First-principles data

We ran optPBE-vdW on Pd substituting for Ni (site 2 of 2) in CoPt4Ni2Cu (P4mm) (5.56% Pd) and found that its electronic density of states near the Fermi level (within about 0.4 eV) is 1.226 states/eV per atom, its electron spin polarization in an energy window around EF is -32.36 %, its total spin magnetic moment of the cell is 39.29 μB and its highest spin moment of any atom is 1.884 μB.
When a two-dimensional (2D) nanosheet of Ge2Te3 (No. 166) (1 layer) is calculated with rev-vdW-DF2, the electronic density of states near the Fermi level (within about 0.2 eV) is 0.659 states/eV per atom.
When Pt3B (No. 17) is calculated with r2SCAN, the cell parameter a is 3.830 angstrom, the b-axis lattice constant is 7.256 angstrom and the c lattice constant is 3.966 angstrom.
When ZnCN2 (R-3m) is calculated with evGW0@r2SCAN, the calculated E_gap is 4.23 eV. In the lab, ZnCN2 (I-42d) shows a band gap of 4.32 eV (indirect gap).
We ran PET-OMat-S (machine-learned potential) on Mg2GeSe4 (No. 121) and found that its V/N is 28.4 Å³ per atom.
When CoNi3Al4 (No. 123) is calculated with PBEsol, the electronic density of states near the Fermi level (within about 0.4 eV) is 0.512 states/eV per atom, the electron spin polarization in an energy window around EF is -2.24 % and the highest spin moment of any atom is 0.449 μB.
When the V_N^0 defect in Ga3AlN4 (No. 121) (32-atom cell) is calculated with PBEsol (remark: doubtful), the total spin magnetic moment of the cell is 0.086 μB and the highest spin moment of any atom is 0.006 μB.
We ran r2SCAN+SOC on the Hg_In defect (site 3 of 3) in Ba2AuIn4Ge3 (No. 115) (25% Hg) and found that its electronic density of states near the Fermi level (within about 0.4 eV) is 0.380 states/eV per atom.
We ran r2SCAN+rVV10 on the O_F defect in MgTl2MnF6 (No. 225) (1 in 18) and found that its total spin magnetic moment of the cell is 14 μB and its highest spin moment of any atom is 4.428 μB.
When a (110) slab of Ti2GaGe3 (No. 38) (7.7 Å film) is calculated with PBEsol, the electronic density of states near the Fermi level (within about 0.2 eV) is 0.561 states/eV per atom.
When a (100) slab of SrRhNiGa2 (No. 119) (6.2 Å film) is calculated with HSE06, the work function is 3.43 eV.
When ZrNi5Al4 (No. 123) is calculated with EAM (force field), the bulk modulus B0 is 93 GPa.